Simulation summary

Formula, Symmetry, System, experiment, Theory, Remark, Result
ZnHgCdTe3, "Cm, No. 8", -, -, Stillinger-Weber (force field), -, incompressibility 46 GPa
HfTa6C7, "Immm, No. 71", -, -, PET-OMAD-S (machine-learned potential), -, lowest q = 0 optical phonon frequency ν_opt (minus sign if imaginary) 75.37 1/cm
Nb2Li2O3Te3, "R3, No. 146", -, -, GGA-PBE, -, "near-Fermi-level density of states (DOS, window half-width ≈ 0.2 eV) 0.517 states/eV per atom"
AlIn2N3, "P3m1, No. 156", ε_biax = -2% in the (0001) plane, -, GGA-PBE, doubtful: the gap is so narrow that the bands may be inverted, hole effective mass (harmonic mean over directions) 0.174 m_0
LuTaO4 (lutetium tantalate), "P2/c, No. 13", -, -, GGA-PBE, doubtful: this method may have relaxed the cell to another structure than the given one, shortest O–neighbor distance in the first coordination shell 1.902 angstrom; maximum first-shell O–neighbour separation r_max 2.187 angstrom
CoFeMn2, "P4/mmm, No. 123", +2% uniaxial strain parallel to [001], -, revPBE, -, average volume per atom 11.8 Å³/atom
MoW2O9, "P-3m1, No. 164", ε_biax = -1.2% in the (11-20) plane, -, GGA-PBEsol, -, energy relative to the unstrained structure 5.460 meV/atom; average in-plane stress (tensile positive) -5.188 GPa
ordered Cs1.5K0.5AgAs, "Pm, No. 6", -, -, GGA-PBE, without LO-TO splitting, highest phonon wavenumber at q = 0 (without LO–TO splitting) 203 1/cm
Li2TiO3 (lithium metatitanate), "C2/c, No. 15", ε_biax = -0.8% in the (001) plane, -, CHGNet 0.3.0 (machine-learned potential), -, energy relative to the unstrained structure 0.657 meV/atom; average in-plane stress (tensile positive) -1.491 GPa
CsNiCl3, P63/mmc, -, -, HSEsol, -, net magnetic moment μ 0.40 Bohr magnetons per atom
Ta3WO8, "Pmmm, No. 47", +0.8% uniaxial strain parallel to [100], -, PET-MAD-S 1.6 (machine-learned potential), -, average volume per atom 11.6 Å³/atom
Al2Ga2B3As7, "I-4m2, No. 119", -, -, GGA-PBEsol, -, C13 60.99 GPa; C33 170.4 GPa; C44 67.41 GPa; Poisson's ratio (Voigt–Reuss–Hill average) 0.239; empirical Vickers hardness estimate 8.762 GPa; longitudinal wave velocity of the polycrystalline aggregate 5.943 km s⁻¹
BiAlS3, R3c, -, -, HSE, -, theoretical E_g^dir 2.561 eV
ordered Sn0.25Ge0.25Si0.5O2, "Cmmm, No. 65", -, -, rigid-ion Morse (force field), -, lowest q = 0 optical phonon frequency ν_opt (minus sign if imaginary) -121.8 1/cm
ordered SrHf0.5Zr0.5O3, "P4/mcc, No. 124", ε_biax = +1.5% in the (001) plane, -, GGA-PBE, -, average volume per atom 14.4 Å³/atom
Hf3SiSe8, "C2/m, No. 12", -, -, GGA-PBEsol, -, ΔH_f -0.89 eV/atom
anti-NiAs-type niobium nitride, -, ε_biax = +3% in the (0001) plane, -, GGA-PBEsol, without LO-TO splitting, highest phonon wavenumber at q = 0 (without LO–TO splitting) 636 1/cm
GeCr2O4, "Fd-3m, No. 227", -, -, GGA-PBE, not the ground state, ΔH_f -1.60 eV/atom
ZnMnAsF, "P3m1, No. 156", under an applied pressure of 6 GPa, -, CHGNet 0.3.0 (machine-learned potential), -, average volume per atom 18.0 Å³/atom
rock-salt lanthanum arsenide, -, -, volume 28.72 Å³/atom (diffraction), GGA-PBEsol, -, average volume per atom 28.4 Å³/atom
ordered InSb0.8As0.2, "R3m, No. 160", -, -, GGA-PBEsol, doubtful, "near-Fermi-level density of states (DOS, window half-width ≈ 0.2 eV) 0.034 states/eV per atom"
Mo3Nb3C2N4, "P-3m1, No. 164", -, -, PET-MAD-S 1.6 (machine-learned potential), -, G_Hill 159.7 GPa; Hill-averaged Young's modulus 402.2 GPa; C11 413.7 GPa; C12 165.9 GPa; C13 208.2 GPa; C33 558.7 GPa
Nb3Zr2C2N3, "I4mm, No. 107", ε_biax = +3% in the (100) plane, -, GGA-PBE, -, average volume per atom 12.1 Å³/atom
SnGe2Si2, R3m, at 2 GPa, -, GGA-PBE, -, unit-cell parameter a 4.079 angstrom; cell length c 49.96 angstrom; mass density 4.431 g/cm^3; mean NN distance 2.443 angstrom; shortest Ge–neighbor distance in the first coordination shell 2.397 angstrom; maximum first-shell Ge–neighbour separation r_max 2.657 angstrom